How well do first-principles methods describe C2H9FeNO7P2 (P-1)?

### Volume
| source | value | notes |
|---|---|---|
| r2SCAN+U+rVV10 | 8.92 Å³/atom | calculated |
| lab | 9.15 Å³/atom | 293 K, diffraction |